1. AlInO3 (C2/m): DFT (PBEsol) volume 11.8 Å³/atom
2. CoAu2Ga2 (P3m1, no. 156): PET-OMat-S (machine-learned potential) volume 17.1 Å³/atom
3. HfCrAuSi2 (I-4m2, no. 119): r2SCAN meta-GGA volume 16.1 Å³/atom
4. MgAsSe3 (R-3, no. 148): HSE06+D3 volume 25.2 Å³/atom
5. LiTiFePt (F-43m, no. 216): DFT (PBEsol) volume 12.9 Å³/atom
6. RuAl6Si2 (P-62m): PET-OMAD-S (machine-learned potential) volume 15.7 Å³/atom
7. ZrTaRu (I4mm, no. 107): DFT (PBEsol) volume 17.3 Å³/atom
8. ordered Ta1.75Nb0.25Au (I4mm, no. 107): HSE06 hybrid DFT volume 17.7 Å³/atom
9. RbCaVI2Cl4 (C2, no. 5): r2SCAN meta-GGA volume 34.3 Å³/atom
10. ordered Sn0.45Ge0.15Si0.4 (C2, no. 5): DFT (PBEsol) (remark: doubtful: it relaxed to a cell whose proportions differ from the given one's by over 8%) volume 26.6 Å³/atom
11. Mg2Ag3In (P-3m1, no. 164): r2SCAN meta-GGA volume 18.5 Å³/atom
12. Y2PSe (Cmcm, no. 63): r2SCAN meta-GGA volume 23.7 Å³/atom
13. Tl2HgBr4 (C2/m): DFT (PBEsol) volume 32.9 Å³/atom
14. YAgSeTe (C2/m, no. 12): MACE-MPA-0 (machine-learned potential) volume 27.8 Å³/atom
15. Ge3Sn5 (Fmm2): DFT (PBEsol) volume 30.0 Å³/atom
16. SnPb3 (I-42d): PBEsol+SOC volume 30.4 Å³/atom
17. Ag2AlBS4 (C2, no. 5): DFT (PBEsol) (remark: doubtful: it relaxed to a cell whose proportions differ from the given one's by over 8%) volume 18.1 Å³/atom
18. YSc2InN4 (C2/m, no. 12): DFT-LDA volume 12.0 Å³/atom
19. FePt5 (P-62m, no. 189): MEAM (force field) volume 14.5 Å³/atom
20. tungsten(VI) oxide (R-3c, no. 167): r2SCAN meta-GGA volume 13.1 Å³/atom [experimental value: WO3 (P21/c): volume 13.24 Å³/atom (diffraction)]
21. Ba3SiO (I4/mcm, no. 140): r2SCAN meta-GGA volume 30.8 Å³/atom
22. Pd8SnAs2 (P-1, no. 2): r2SCAN+D3(BJ)-ATM volume 15.7 Å³/atom
23. La2FeGaC (P4/mmm, no. 123): HSE06 hybrid DFT (remark: doubtful) volume 22.5 Å³/atom
24. Ti6Cd2P (P-62m, no. 189): r2SCAN meta-GGA volume 17.4 Å³/atom